## iridarsenite (IrAs2) [P21/c], on the r2SCAN structure
r2SCAN's gap plus its shift to 300 K, by r2SCAN's harmonic phonons, and in part a learned potential's expansion of a structure that it relaxed and DFT didn't results
calculated band gap: 0.76 eV
lab value: optical gap = 1.0 eV (300 K, direct, approximate)

## chalcopyrite As2GeZn
hybrid DFT (HSE06) results
calculated band gap: 1.04 eV
lab value: band gap = 1.16 eV (chalcopyrite)

## Zn2Mo3O8 [P63mc], on the r2SCAN+U structure
DD-RSH-CAM with spin-orbit coupling results
calculated band gap: 3.41 eV
lab value: band gap = 1.75 eV (polar hexagonal A2Mo3O8 (kamiokite type), single crystal, optical transmittance)

## rock-salt NY [Fm-3m]
SCAN results
calculated band gap: 0.58 eV
lab value: band gap = 1.5 eV

## chalcopyrite CdGeAs2 [I-42d], on the r2SCAN+rVV10 structure
evGW0 results
calculated band gap: 0.47 eV
lab value: band gap = 0.53 eV

## cubic O3SrTi
optB86b-vdW results
calculated band gap: 1.86 eV
lab value: band gap = 3.3 eV (perovskite)

## chalcopyrite AgGaSe2
hybrid DFT (HSE06) results
calculated band gap: 1.39 eV
lab value: band gap = 1.83 eV (chalcopyrite, 300 K)

## Ba2O15P5Rb [Pc], structure from r2SCAN relaxation
evGW0 results
calculated band gap: 9.17 eV

## spinel Co2O4Zn, geometry: r2SCAN+U
PBE0 results
calculated band gap: 4.72 eV
lab value: Co2O4Zn (Fd-3m): optical gap = 2.26 eV (film, optical transmission)

## S3SnZr [Pnma]
vdW-DF2 results
calculated band gap: 1.33 eV
lab value: band gap = 1.21 eV (powder, optical measurement)

## rock-salt BaTe
HSE06, corrected for spin-orbit coupling results
calculated band gap: 2.04 eV

## AuI3Rb [C2/m]
optB86b-vdW results
calculated band gap: 0.45 eV
lab value: band gap = 1.11 eV (distorted double perovskite, monoclinic, powder absorption spectroscopy)

## CsAg5Te3 [P42/mnm], on the r2SCAN+rVV10 structure
r2SCAN0 results
calculated band gap: 1.33 eV

## ClNa3O4W [P4/nmm], structure from r2SCAN relaxation
LC-ωPBE results
calculated band gap: 11.76 eV

## Bi2I4O13 [P2_12_12_1]
HSE06, corrected for spin-orbit coupling results
calculated band gap: 4.12 eV

## AuCl4Rb [C2/c], r2SCAN+rVV10 optimized structure
G0W0 from PBE results
calculated band gap: 4.01 eV
lab value: optical gap = 2.37 eV (layered ABX4 type, monoclinic, powder absorption spectroscopy)

## Ba3Ta2Se9 [P21/c]
RPBE results
remark: it relaxed far from the starting structure
calculated band gap: 1.68 eV
lab value: band gap = 1.6 eV (monoclinic Ba3TM2Se9 type, powder, 298 K, UV-vis diffuse reflectance)

## F6Rb2Zr [P-3m1]
PBE0 results
calculated band gap: 10.00 eV

## Li2MoO4 [R-3]
r2SCAN0 results
calculated band gap: 7.22 eV

## B2 ClCs, r2SCAN+rVV10 optimized structure
LC-ωPBE results
calculated band gap: 12.06 eV
lab value: band gap = 8.1 eV

## filled skutterudite CeRu4Sb12
HSEsol results
calculated band gap: 0.00 eV
lab value: optical gap = 0.05 eV (filled skutterudite, zero gap from resistivity, optical)

## ZrW2O8 [P213], on the r2SCAN structure
an optimally tuned hybrid with spin-orbit coupling results
calculated band gap: 6.23 eV
lab value: band gap = 4.0 eV (powder)

## CuHg(SeO3)2 [P21/c]
HSE06+D3 results
calculated band gap: 3.83 eV

## spinel CdIn2O4 [Fd-3m], on the r2SCAN structure
DD-r2SCANH with spin-orbit coupling results
calculated band gap: 3.39 eV

## Al3O12Sc2Y3 garnet
HSE06+D3 results
calculated band gap: 6.23 eV
lab value: band gap = 6.0 eV (garnet, 298 K)

## BaF3Li [Pm-3m]
r2SCANh results
calculated band gap: 8.43 eV
lab value: band gap = 9.8 eV

## Rb2AgVS4 [Fddd], on the r2SCAN+rVV10 structure
DD-r2SCANH with spin-orbit coupling results
calculated band gap: 3.13 eV

## AgCl6Cs2Sb double perovskite [Fm-3m], r2SCAN+rVV10 optimized structure
an optimally tuned hybrid with spin-orbit coupling results
calculated band gap: 3.04 eV

## O3Pb2 [P2_1/c]
hybrid DFT (HSE06) results
calculated band gap: 2.07 eV

## NiSnZr half-Heusler, structure from r2SCAN relaxation
DD-RSH-CAM with spin-orbit coupling results
calculated band gap: 0.29 eV
lab value: band gap = 0.45 eV (half-Heusler, single crystal, optical reflectivity with Kramers-Kronig analysis)

## chalcopyrite AgAlS2
hybrid DFT (HSE06) results
calculated band gap: 3.14 eV
lab value: band gap = 3.19 eV (the energy of the direct band-edge exciton, at 300 K, by thermoreflectance spectroscopy, on a single crystal)

## jalpaite Ag3CuS2, structure from r2SCAN relaxation
G0W0 from r2SCAN results
calculated band gap: 0.92 eV
lab value: band gap = 1.05 eV (tetragonal, 298 K, direct, approximate value)